Simulation summary

| crystal | space group | functional | remark | calculated band gap [eV] | expt. |
|---|---|---|---|---|---|
| MgNiGe2O6 | R3 | HSE06 hybrid DFT | - | 5.20 | - |
| MgSb4Se7 | P-3m1 | HSE06 hybrid DFT | - | 0.51 | - |
| Mg4TeSe2S | P-4m2 | HSE06 hybrid DFT | - | 2.82 | - |
| La4Ir3Ge | Pmm2 | r2SCAN meta-GGA | - | 0.00 | - |
| Sc4C3 | I-43d | HSE06 hybrid DFT | - | 1.03 | - |
| Ga2SiTe | Pna21 | HSE06 hybrid DFT | - | 1.18 | - |
| Sc4O4SeS2 | Pc | HSE06 hybrid DFT | - | 2.51 | - |
| PbInIO6 | P312 | HSE06 hybrid DFT | - | 3.06 | - |
| NiVO4 | C2/m | HSE06 hybrid DFT | - | 1.53 | - |
| AgHg2AlSe4 | I-42m | DD-r2SCANH with spin-orbit coupling | - | 0.97 | - |
| Dy3Pt5Ga6 | Immm | r2SCAN meta-GGA | 4f levels left out | 0.00 | - |
| Sr2Si5N8 | Pmn21 | HSE06 hybrid DFT | - | 4.48 | band gap 4.68 eV (orthorhombic, powder, diffuse reflection spectroscopy) |
| clinokurchatovite CaMgB2O5 | - | HSE06 hybrid DFT | - | 7.30 | - |
| stannite-type Cu2ZnSiS4 | - | DD-r2SCANH with spin-orbit coupling | - | 2.73 | Cu2ZnSiS4 (orthorhombic, wurtzite-derived, Pmn21): band gap 3.25 eV |
| Sr3InRhO6 | R-3c | HSE06 hybrid DFT | - | 3.36 | - |
| HP-Bi2O3 | - | HSE06 hybrid DFT | - | 2.73 | Bi2O3 (phase not stated): band gap 2.8 eV (300 K, direct) |